Computed values

Compound, Symmetry, System, lab value, Theory, Computed Eg^dir [eV]
ordered Ba₀.₅Sr₀.₅ZrO₃, Pmm2, -, -, HSEsol, 5.084
Bi2InGaO6, P-6m2, at 3 GPa, -, HSE06@PBE, 3.155
Ga2TeSe, -, sheet, -, DFT (LDA), 1.363
O₆SnSr₂Zr, I4/m, at the lattice parameters of Sr₂TiSnO₆, -, HSE03, 5.968
Al6PAs3Sb2, P3m1, +0.8% biaxial strain in the (10-10) plane, -, HSE06@PBE, 0.915
ordered Sn₀.₂Si₀.₈C, P3m1, uniaxially strained by -2% along [1-100], -, optB88-vdW, 2.315
CsHgSe₃Y, Cmcm, -1% isotropic strain within the (001) plane, "unstrained CsHgSe3Y (Cmcm): band gap = 2.54 eV (single crystal, (001) face, single-crystal optical absorption)", HSE06@PBE, 2.303
ordered Ge₀.₅Si₂.₅N₄, Pm, -, -, PBE0, 6.554
ordered W₀.₅Mo₀.₅Se₂, -, "atomically thin sheet, uniaxial strain of +1.6% parallel to the shortest primitive vector", -, HSE06@PBE, 2.031
sulvanite-type copper tantalum selenide, -, uniaxially strained by -1.5% along [111], -, hybrid DFT (HSE06), 2.986
Ga₂N₄ScY, R3m, -, -, DFT (r2SCAN), 1.570
cesium hexabromoselenate(IV) (Cs₂SeBr₆), Fm-3m, uniaxially strained by +1.2% along [111], -, HSE06@PBE, 3.130
magnesium metagermanate (MgGeO₃), R-3, at the lattice parameters of MnGeO₃, "unstrained MgGeO3 (Pbca): optical gap = 5.68 eV (polycrystal, 295 K, diffuse reflectance)", SCAN, 4.240
NbOCl3, P42/mnm, at 4.5 GPa, -, r²SCAN+D3(BJ), 2.759
BrCl₂CsPb, P4/mmm, "+2.25% strain along the [001] axis, no transverse cell relaxation", "unstrained BrCl2CsPb (alloy, Pnma): band gap = 2.88 eV", GW (G0W0@PBE), 2.739
CaF₄Mg, P4/mmm, -, -, GW (G0W0@PBE), 10.02